First-principles data

In the lab, MgTe (P63mc) shows a volume of 32.42 Å³/atom (diffraction). Calculations on zincblende MgTe with PET-OMAD-S (machine-learned potential) yield an average volume per atom of 33 A^3/atom.
Calculations on RbInH<sub>4</sub> in I-4m2 with PET-OMAD-S (machine-learned potential) yield a ΔE<sub>f</sub> of 0.0 eV/atom.